DFT results

Task: estimate the DFT (PBEsol) result for Y2NBr3 in C2/m.
Answer: volume 26 Å³ per atom

Q: What does hybrid DFT (HSE06) give for LiPoO2Br in P2_1/m?
A: The volume is 19 Å³ per atom.

Task: estimate the DFT (r2SCAN) result for LiScPdGe in F-43m.
Answer: volume 15 Å³ per atom

Task: estimate the HSE06+D3 result for Hf2TiS2Se4 in C2/m.
Answer: volume 24 Å³ per atom

Task: estimate the DFT (PBEsol) result for NbWPtAl5 in Pmm2.
Answer: volume 15 Å³ per atom

Q: What does MEAM (force field) give for Fe3Al4 in I4/mmm?
A: The volume is 13 Å³ per atom.

Task: estimate the DFT (r2SCAN) result for YBiO3 in R-3.
Answer: volume 15 Å³ per atom

Q: What does DFT (r2SCAN) give for Ta4CrMn in P4/mmm?
A: The volume is 16 Å³ per atom.

Q: What does DFT (PBEsol) give for Y3In2N5 in Immm?
A: The volume is 14 Å³ per atom.

Task: estimate the PET-OMat-S (machine-learned potential) result for Pt8AgAu in P2/m.
Answer: volume 16 Å³ per atom

Task: estimate the rev-vdW-DF2 result for SnIr2O6 in C2/m.
Answer: volume 12 Å³ per atom

Task: estimate the DFT (r2SCAN) result for AcCuTeO6 in P312.
Answer: volume 14 Å³ per atom

Q: What does rVV10 give for HfZrV2Se8 in C2/m?
A: The volume is 23 Å³ per atom.

Task: estimate the DFT (PBEsol) result for BaCuSeF in P4/nmm.
Answer: volume 20 Å³ per atom

Task: estimate the MACE-MPA-0+D3(BJ) (machine-learned potential) result for Ba4PBr5 in Immm.
Answer: volume 39 Å³ per atom

Measurements on CaZnSn (P63mc) find a volume of 23.86 Å³/atom (diffraction).
Q: What does DFT (r2SCAN) give for CaZnSn in P63mc?
A: The volume is 24 Å³ per atom.

Q: What does PET-OMat-S (machine-learned potential) give for Hf6CoIn2 in P-62m?
A: The volume is 21 Å³ per atom.

As measured, KIn2F7 (P21/m) has a volume of 14.44 Å³/atom (diffraction).
Task: estimate the DFT (r2SCAN) result for KIn2F7 in Cmmm.
Answer: volume 15 Å³ per atom

Q: What does DFT (r2SCAN) give for Cu4ScInAl2Se8 in Amm2?
A: The volume is 23 Å³ per atom.

Q: What does DFT (PBEsol) give for BaIr2BAs in I4mm?
A: The volume is 19 Å³ per atom.

Q: What does hybrid DFT (HSE06) give for HgZn4SeTe4 in Cm?
A: The volume is 29 Å³ per atom.

Task: estimate the BEEF-vdW result for Ta4ReWMn2 in Pmm2.
Answer: volume 16 Å³ per atom

Task: estimate the hybrid DFT (HSE06) result for Cs2SnHg2Te4 in C2/m.
Answer: volume 39 Å³ per atom

Q: What does DFT (PBEsol) give for Ti2V10CrMo3 in Pmmm?
A: The volume is 14 Å³ per atom.